Task: estimate the DFT (PBEsol) result for CdHfO₂Se (P4/mmm, #123).
Answer: D_calc 7.572 g/cm3, mean NN distance 2.316 Å, lattice parameter a 3.996 Å, lattice constant c 5.519 Å and ⟨d⟩ from the Hf site to its 4 NNs 1.998 Å

Task: estimate the DFT (PBEsol) result for cesium rubidium tin fluoride (CsRbSnF₆) (P3m1, #156) (ε_biax = -1% in the (101̄0) plane).
Answer: me* 0.66 m₀

Task: estimate the PBE+D2 result for gallium aluminum selenide (Ga₅Al₃Se₈) (P3m1, #156).
Answer: me* 0.48 m₀

Q: What does r2SCAN meta-GGA give for PdHfO3 (R-3) (+3% uniaxial strain along [0001], other dimensions held)?
A: The DOS within ~0.2 eV of EF is 1.081 states/eV per atom, the ΔE vs. the undeformed cell is 6.700 meV atom⁻¹ and the axial stress under uniaxial loading (tensile positive) is 5.607 GPa.

Q: What does MACE-MPA-0 (machine-learned potential) give for hafnium tungsten carbide (HfWC₂) (R3̄m, #166) (-2% strain applied along the [11̄00] axis)?
A: The volume is 11 Å^3/atom.

Task: estimate the MACE-MPA-0 (machine-learned potential) result for lead molybdenum germanide (PbMo₅Ge₆) (P3m1, #156).
Answer: enthalpy of formation 0.3 eV atom⁻¹

Q: What does DFT (PBEsol) give for tantalum tungsten nitride (TaWN₂) (P4/mmm, #123)?
A: The DOS within ~0.2 eV of EF is 0.485 states/eV per atom.

Q: What does MS2 give for tantalum niobium vanadium oxide (TaNb₂VO₁₀) (Pm, #6) (-1.5% strain applied along the [100] axis)?
A: The theoretical band gap is 2.0 eV.

Task: estimate the DFT (PBE) result for the Ru-Rh compound Ru₅Rh (P3̄m1, #164) (ε_biax = +2.4% in the (0001) plane).
Answer: volume 14 Å^3/atom

Task: estimate the DFT (PBEsol) result for magnesium cadmium zinc oxide (MgCd₃Zn₄O₈) (Pm, #6).
Answer: lattice parameter a 5.822 Å, lattice parameter b 3.348 Å, lattice constant c 10.99 Å, D_calc 5.821 g/cm3, mean NN distance 2.015 Å and β (conventional cell) 90.05 deg

Task: estimate the PET-OMAD-S (machine-learned potential) result for rock-salt NZr.
Answer: enthalpy of formation -2.0 eV atom⁻¹
Measurements on it find a formation enthalpy of -87 kcal/mol (298 K).

Q: What does GFN1-xTB (tight binding) give for S₃SeW₂ (P3̄m1, #164) (ε_biax = +2.4% in the (0001) plane)?
A: The volume is 18 Å^3/atom.

Q: What does rev-vdW-DF2 give for O₈Si₃Sn (P2/m, #10)?
A: The reciprocal of the direction-averaged inverse hole effective mass is 1.407 m₀.

Task: estimate the SCAN result for indium scandium nitride (InScN₂) (P4̄m2, #115).
Answer: volume 15 Å^3/atom

Q: What does PET-MAD-S 1.6+D3(BJ) (machine-learned potential) give for InGaSe2 (R3m)?
A: The lowest optical-branch frequency at the BZ center (negative for an imaginary mode) is 45.35 1/cm.

Q: What does DFT-LDA give for niobium molybdenum tin sulfide (NbMoSn₂S₈) (Pmm2, #25) (ε_biax = +1.5% in the (010) plane)?
A: The theoretical band gap is 0.0 eV.

Task: estimate the DFT (PBE) result for Hg2Zn6S7Se (P3m1) (-2% biaxial strain in the (11-20) plane).
Answer: theoretical band gap 0.8 eV

Task: estimate the PET-MAD-S 1.6 (machine-learned potential) result for titanium tungsten zirconium silicide (TiW₂ZrSi₄) (Pmm2, #25) (remark: doubtful: it relaxed to a cell whose proportions differ from the given one's by over 8%).
Answer: G_Hill 75.96 GPa, isotropic Young's modulus in the Voigt–Reuss–Hill (VRH) scheme 193.5 GPa, isotropic Poisson ratio (VRH) 0.274, polycrystalline longitudinal sound velocity 5.527 km/s, speed of sound (shear waves, polycrystal) 3.086 km/s and ΘD (elastic) 405.0 K

Task: estimate the DFT (PBE) result for ScNbO4 (Cmmm) (-2.4% biaxial strain in the (010) plane).
Answer: me* 0.86 m₀

Q: What does DFT-LDA give for GeS₂Sb₂Te₂ (R3m, #160)?
A: The volume is 25 Å^3/atom.

Q: What does optB88-vdW give for MoSe₆Te₂W₃ (Pmm2, #25) (applied [010]–[001] shear of +5.4%)?
A: The me* is 0.72 m₀.

Q: What does PET-OMAD-S (machine-learned potential) give for dhcp Al (at 3 GPa)?
A: The volume is 16 Å^3/atom.
Measurements on Al (Fm-3m) at ambient pressure find a volume of 16.60 Å³/atom (diffraction).

Q: What does DFT-LDA give for Zr3TiZn8 (R3m) (+2.25% uniaxial strain along [0001], other dimensions held)?
A: The theoretical band gap is 0.0 eV.

Task: estimate the rVV10 result for Ga₂NP (Amm2, #38).
Answer: enthalpy of formation 0.1 eV atom⁻¹

Q: What does PBE0 give for 2H-GaSb (ε_biax = -1% in the (0001) plane)?
A: The theoretical band gap is 1.6 eV.
Experimentally, GaSb (P63mc) has a band gap of 0.84 eV (nanostructure, monochromated valence EELS onset).

Q: What does DFT (PBE) give for the Ca-Tl compound CaTl₃ (Pm3̄m, #221)?
A: The volume is 29 Å^3/atom.
In the lab, it shows a volume of 27.54 Å³/atom (diffraction).

Q: What does PBE+D3(BJ) give for Nb3Br8 (R-3m) (+2% biaxial strain in the (0001) plane)?
A: The strain perpendicular to the (0001) plane is -0.867 %.

Q: What does rev-vdW-DF2 give for lead gallium telluride (Pb₂Ga₂Te₅) (P3̄m1, #164) (ε_biax = -2% in the (112̄0) plane)?
A: The volume is 30 Å^3/atom.

Task: estimate the r2SCAN meta-GGA result for Cd₃S₂SnTe₂ (P4/mmm, #123) (at 2 GPa).
Answer: DOS within ~0.2 eV of EF 0.136 states/eV per atom

Task: estimate the PBE+U result for magnesium silver cobalt fluoride (MgAg₂CoF₇) (Ima2, #46).
Answer: volume 13 Å^3/atom

Q: What does DFT (PBEsol) give for Na (I4/mmm)?
A: The D_calc is 1.052 g/cm3, the mean NN distance is 3.612 Å, the lattice parameter a is 4.178 Å, the lattice constant c is 4.158 Å and the ⟨d⟩ from the Na site to its 10 NNs is 3.721 Å.
Experiment gives Na (Im-3m) a density of 0.9712 g/cm³ (298 K).

Q: What does DFT (PBE) give for potassium manganese iodide (KMnI₃) (P6₃/mmc, #194)?
A: The enthalpy of formation is -0.9 eV atom⁻¹.